{"formula": "Hf6CN5", "sg": "C2/m, monoclinic", "xc": "DFT (PBEsol)", "density of states within about 0.4 eV of the Fermi level [states/eV per atom]": 0.265}
{"formula": "cotunnite HfO2", "sg": "Pnma", "case": "+1% uniaxial strain along [010]", "expt.": "unstrained HfO2 (monoclinic, P21/c): smallest direct gap 5.61 eV (powder, 300 K, diffuse reflectance)", "xc": "GW (G0W0@HSE06)", "calculated smallest direct gap [eV]": 5.335, "median energy of the optical transitions [eV]": 10.84}